Benchmark for Sr5In3 (I4/mcm)

### Volume
| source | value | notes |
|---|---|---|
| r2SCAN meta-GGA | 39.76 Å³/atom | calculated |
| DFT (PBE) | 40.04 Å³/atom | calculated |
| r2SCAN+rVV10 | 39.04 Å³/atom | calculated |
| revTPSS | 38.86 Å³/atom | calculated |
| expt. | 39.25 Å³/atom | diffraction |